DFT results

C2Li4NP3 in Amm2, orthorhombic
functional: PBEsol
remark: doubtful
conduction-band effective mass: 0.14 m0

spinel CuTi2S4 in Fd-3m, As substituting for S, 12.5% As
functional: r2SCAN
remark: doubtful
density of states within about 0.4 eV of the Fermi energy: 0.345 states/eV per atom

ordered W0.6Mo0.4Si2 in Fmmm, orthorhombic, (010) facet, 7.8 Å thick film
functional: r²SCAN+rVV10
work function φ: 4.6 eV

ordered Si0.375Ge0.625 in P1, triclinic
functional: GFN1-xTB (tight binding)
density of states within about 0.4 eV of the Fermi energy: 0.166 states/eV per atom
alloy formation energy referenced to the Ia-3 phases of silicon and germanium: -59.55 meV/atom

ordered Sc0.4In0.4Al0.1Ga0.1N in Pm, monoclinic
functional: PET-OMat-S (machine-learned potential)
compression modulus: 179 GPa

S4TaW in Pmma, orthorhombic
functional: WC+SOC
density of states within about 0.4 eV of the Fermi energy: 0.398 states/eV per atom

rock-salt CsI
functional: r2SCAN
remark: doubtful: it includes the strain energy of another functional's geometry
formation energy per atom: -1.9 eV atom⁻¹
measured: CsI (Pm-3m): formation enthalpy -346.6 kJ/mol (298 K)

FeSSe in Pmn2_1, orthorhombic, (100) facet, 3.5 Å thick film
functional: PBEsol
remark: doubtful
avg. NN distance r_NN: 2.113 Å
film thickness (nucleus to nucleus): 2.490 Å
shortest nearest-neighbor distance: 2.065 Å

TiPN3 in C2/c, Si substituting for P, 1 in 8
functional: RPBE
remark: doubtful: the cells may differ in a second way, such as a distortion that only some of them made, so their differences needn't come from the stated change
theoretical largest eigenvalue gap in the neighborhood of the Fermi level: 0.680 eV

Al4CuRu in P4/mmm, tetragonal
functional: MACE-MPA-0 (machine-learned potential)
C44: 53.57 GPa

Ac2O2BrCl in P4mm, S substituting for Cl, 1 in 4
functional: r²SCAN+D3(BJ)-ATM
theoretical largest eigenvalue gap in the neighborhood of the Fermi level: 3.484 eV
theoretical HOMO-LUMO gap: 0.763 eV

matlockite (ClFPb), (100) facet, 6.1 Å thick film
functional: PBEsol
theoretical E_g: 3.3 eV
measured: bulk ClFPb (P4/nmm): band gap 5.2 eV (single crystal, reflection spectroscopy)

Ag2O4SnZn in C2/m, monoclinic
functional: PBE
compression modulus: 109 GPa

CoIrSi2 in P2_1, monoclinic, (001) facet, 9.2 Å thick film
functional: PBEsol
work function φ: 4.7 eV

BiSbSeTe2, Zn_{Sb} center in a sheet, doped with 25% zinc
functional: PBE
remark: doubtful
work function φ: 5.4 eV

delafossite LuAgO2 in R-3m
functional: HSE06@PBE
theoretical largest eigenvalue gap in the neighborhood of the Fermi level: 3.619 eV
theoretical HOMO-LUMO gap: 3.619 eV